formula  space group  system  functional  remark  result  measured
Y2Sc2GaN5  Immm, orthorhombic  -  r2SCAN+rVV10  -  cell volume per atom 12.4 Å^3/atom  -
Pb3SnO  Pm-3m  -  r2SCAN meta-GGA  -  formation enthalpy -0.31 eV atom⁻¹  -
CsCl-type CoFe  -  -  HISS  without LO-TO splitting  highest-frequency Γ mode without LO–TO splitting 284 cm-1  -
HfV4W  F-43m, cubic  -  MACE-MPA-0 (machine-learned potential)  without LO-TO splitting  highest-frequency Γ mode without LO–TO splitting 271 cm-1  -
SnSe2  I-42d, tetragonal  -1.5% strain applied along the [110] axis  vdW-DF2  doubtful: it relaxed to a cell whose proportions differ from the given one's by over 8%  strain energy per atom 0.301 meV atom⁻¹; axial stress under uniaxial loading (tensile positive) -0.188 GPa  -
Mg2BeS3  Cc, monoclinic  +4.5% [010]/[001] shear strain  DFT (PBEsol)  -  lowest zone-centre optic mode frequency (negative when imaginary) 90.11 cm-1; mean electronic dielectric constant ε_∞ 4.609; static refractive index n(0) averaged over directions 2.147  -
Ba2LaRuO6  R-3, rhombohedral  -1% strain applied along the [0001] axis  DFT (PBEsol)  not the ground state  highest spin magnetic moment among all atomic sites 1.663 μ_B; strain energy per atom 0.522 meV atom⁻¹; axial stress under uniaxial loading (tensile positive) -1.113 GPa  unstrained Ba2LaRuO6 (P-1): ordered moment = 1.96 μB (powder, for Ru, neutron diffraction)
Cu2CdSnS2Te2  Fmm2  at 0.5 GPa  PET-OMat-S (machine-learned potential)  -  cell volume per atom 25.9 Å^3/atom  -
IrCoSi2  P2_1, monoclinic  -  MACE-MPA-0 (machine-learned potential)  without LO-TO splitting  highest-frequency Γ mode without LO–TO splitting 409 cm-1  -
CaZrPt2  P4/mmm, tetragonal  -  r2SCAN meta-GGA  -  formation enthalpy -1.06 eV atom⁻¹  -
In2GaN2As  P3m1, trigonal  +1.5% [1-100]/[11-20] shear strain  TASK  -  DOS within ~0.2 eV of E_F 0.065 states/eV per atom  -
Pd2B  Pnnm  -2.4% biaxial strain in the (100) plane  DFT-LDA  -  DOS within ~0.2 eV of E_F 0.270 states/eV per atom  -
Pb5C2Ge3  Cm, monoclinic  -  HSE06 hybrid DFT  -  cell volume per atom 25.7 Å^3/atom  -
CaIn2O4  Fd-3m, cubic  -  SevenNet-0 (machine-learned potential)  -  formation enthalpy -2.04 eV atom⁻¹  -
YNiAl2  P4/mmm, tetragonal  -  DFT-LDA  -  cell volume per atom 16.8 Å^3/atom  -
LaSeS  Cm, monoclinic  -  r2SCAN+SOC  -  cell volume per atom 28.3 Å^3/atom  -
ordered GaAs0.75Sb0.25  P-4m2, tetragonal  -  r2SCAN meta-GGA  -  lowest zone-centre optic mode frequency (negative when imaginary) 57.91 cm-1; lattice thermal conductivity at 300 K, averaged over x, y and z 25.41 W/(m K); κ_ph(300 K) perpendicular to the c axis 27.34 W/(m K); c-axis component of the lattice thermal conductivity tensor at 300 K 21.56 W/(m K); orientation-averaged phonon thermal conductivity at 300 K for isotopically pure material 25.97 W/(m K)  -
NiPt2  I4/mmm, tetragonal  -  DFT (PBEsol)  without LO-TO splitting  highest-frequency Γ mode without LO–TO splitting 249 cm-1  -
CdZn4Se3Te2  R3m, rhombohedral  -  DFT (PBEsol)  -  cell volume per atom 25.6 Å^3/atom  -
In3Al3P2Sb4  P3m1  -  HSE06 hybrid DFT  -  cell volume per atom 28.9 Å^3/atom  -
ZnRh2In  Fm-3m, cubic  -  r2SCAN meta-GGA  -  DOS within ~0.2 eV of E_F 0.310 states/eV per atom  -
Cd3ZnS4  P-43m  at 6 GPa  HSE06 hybrid DFT  -  computed VBM–CBM gap 2.40 eV  -
Co4Ni  Immm, orthorhombic  -1.2% biaxial strain parallel to (100)  DFT (PBEsol)  without LO-TO splitting  highest-frequency Γ mode without LO–TO splitting 279 cm-1  -
CuAlSe2  P4_2/m, tetragonal  -  PET-OMAD-S (machine-learned potential)  without LO-TO splitting  highest-frequency Γ mode without LO–TO splitting 419 cm-1  -